Ca$_3$MgAs$_2$N$_6$ (P1) was studied in r2SCAN, where its volume equals 14.3 Å³ per atom. CsLaO2 (R-3m) was studied in SG4 (remark: without LO-TO splitting), where its highest zone-center phonon frequency equals 407 cm⁻¹. TiZrS$_3$Se (Cm) was studied in rVV10, where its volume equals 22.1 Å³ per atom. Within SevenNet-0+D3(BJ) (machine-learned potential), Mg$_2$MnHgTe$_4$ (P3m1) (remark: not the ground state) is found to have a bulk modulus of 37 GPa. Within PBEsol, ScGaN$_2$ (Cm) (under uniaxial strain of +2% in the [010] direction) (remark: without LO-TO splitting) is found to have a highest zone-center phonon frequency of 689 cm⁻¹. Within PBEsol, MgTiN2 (Pmmn) is found to have a calculated band gap of 0.72 eV. Al$_6$NP$_2$As$_3$ (P3m1) was studied in r2SCAN, where its mean electron effective mass equals 0.22 electron masses. Within PBEsol, Pb$_2$CoZnO$_2$Se$_2$ (P3m1) (remark: not the ground state) is found to have an elastic constant C44 of 23.90 GPa, a largest spin moment on one atom of 2.020 μB, a Poisson's ratio (Hill average) of 0.350, a longitudinal speed of sound in a polycrystal of 3.504 km/s, a transverse speed of sound in a polycrystal of 1.683 km/s and an elastic Debye temperature of 208.4 K. Within PBEsol, ScIrNiIn (F-43m) is found to have a bulk modulus of 162 GPa. Within optPBE-vdW, AuZn$_2$AlTe$_4$ (I$\bar{4}$2m) (keeping the AgZn$_2$AlTe$_4$ lattice) is found to have a lowest optical phonon at the zone centre (negative if imaginary) of 27.42 cm⁻¹. Within HSE06, WInO$_4$ (Cmmm) (+1% equibiaxial strain in (001)) (remark: doubtful: the k-mesh, or the interpolation on it, may be too coarse) is found to have a density of states within about 0.2 eV of the Fermi level of 0.087 states/eV per atom. Sc$_6$Ga$_2$O (Fm$\bar{3}$m) was studied in r2SCAN, where its longitudinal speed of sound in a polycrystal equals 5.833 km/s, its transverse speed of sound in a polycrystal equals 3.203 km/s and its elastic Debye temperature equals 400.9 K. Within PBEsol+D3(BJ)-ATM, Cu2ZnBr4 (P-42m) is found to have a lowest optical phonon at the zone centre (negative if imaginary) of 46.42 cm⁻¹. Within r²SCAN+D3(BJ)-ATM+SOC, Al$_2$Rh (Pmmm) (keeping the Al$_2$Cu lattice) is found to have a density of states within about 0.2 eV of the Fermi level of 0.295 states/eV per atom. indium sulphide (In$_2$S$_3$) (Pbcn) was studied in SCAN+rVV10, where its volume equals 21.3 Å³ per atom. In experiments on In2S3 (R-3c), the volume is 21.83 Å³/atom (diffraction). Na$_2$Tl$_3$Br$_5$ (C2/m) was studied in PBEsol, where its static dielectric constant equals 13.3.